DFT results

La$_{2}$Rh$_{4}$CoBi$_{3}$ intermetallic (space group P$\bar{4}$m2, No. 115) by MACE-MPA-0 (machine-learned potential) => bulk modulus 97 GPa
hcp Co, -0.8% [1$\bar{1}$00] uniaxial strain by HISS => density of states within about 0.2 eV of the Fermi level 0.460 states/eV per atom, spin polarisation near the Fermi level -55.49 %, largest spin moment on one atom 2.086 μB; vs measured: unstrained Co (P63/mmc): ordered moment 1.71 μB (powder, for Co)
MgCo$_{2}$Pd$_{9}$ intermetallic (space group I4/mmm, No. 139) by r2SCAN meta-GGA => density 10.47 g/cm³, mean distance to the nearest neighbour 2.712 Å, lattice constant a 5.461 Å, lattice constant c 23.39 Å, mean distance from the Co site to its 12 nearest neighbours 2.729 Å
Nb$_{3}$C$_{4}$ (niobium carbide) (space group Immm, No. 71) by rMS-RPBEl => volume 10.4 Å³/atom
Sr$_{2}$IrPt$_{3}$In$_{4}$ intermetallic (space group P$\bar{4}$m2, No. 115) by r2SCAN meta-GGA => elastic constant C33 132.4 GPa, elastic constant C44 14.89 GPa, Poisson's ratio (Hill average) 0.406, longitudinal speed of sound in a polycrystal 3.383 km/s, transverse speed of sound in a polycrystal 1.345 km/s, elastic Debye temperature 159.6 K
LiMn$_{3}$O$_{6}$ (lithium manganese oxide) (space group C2/m, No. 12) by DFT (PBEsol) => volume 10.7 Å³/atom
CsOsF$_{6}$ (cesium osmium fluoride) (space group R$\bar{3}$m, No. 166), +1% [1$\bar{1}$00] uniaxial strain by DD-RSH-CAM => largest spin moment on one atom 2.560 μB
Y$_{3}$GaO$_{6}$ (yttrium gallium oxide) (space group Cmc2$_{1}$, No. 36), +2% biaxial strain parallel to (001), zero out-of-plane strain by HSE06 hybrid DFT => calculated band gap 5.24 eV; vs measured: unstrained Y3GaO6 (Cmc21): band gap 5.49 eV (powder, UV-visible absorption)
Ba$_{2}$SrIn$_{2}$As$_{4}$ (barium strontium indium arsenide) (space group C2/m, No. 12), (001) in-plane biaxial strain of +2.4% by PET-OMat-S (machine-learned potential) => volume 32.0 Å³/atom
Be$_{2}$Hg$_{2}$SeTe$_{3}$ (space group P3m1, No. 156), +2.4% biaxial strain parallel to (10$\bar{1}$0), zero out-of-plane strain by r2SCAN meta-GGA => energy relative to the unstrained cell 11.35 meV/atom, mean in-plane stress, positive in tension 2.649 GPa
MgLiCuSiSTe3 (space group P1) by SevenNet-0 (machine-learned potential) => volume 26.6 Å³/atom
GeIn$_{2}$S$_{2}$Te$_{2}$ (space group Pmm2, No. 25), at 0.5 gigapascals by DFT (PBEsol) => density of states within about 0.4 eV of the Fermi level 0.284 states/eV per atom
SmScSi (samarium scandium silicide) (space group I4/mmm, No. 139) by WC => density of states within about 0.2 eV of the Fermi level 3.843 states/eV per atom, spin polarisation near the Fermi level 90.69 %, largest spin moment on one atom 5.615 μB
VRe (space group R-3m) by DFT-LDA => calculated band gap 0.00 eV
CdMgSSe (space group R3m, No. 160), +0.75% [0001] uniaxial strain by HSE06 hybrid DFT => calculated band gap 2.16 eV
HfZr$_{2}$TiTe$_{8}$ (hafnium zirconium titanium telluride) (space group P2/m, No. 10) by rVV10 => volume 30.5 Å³/atom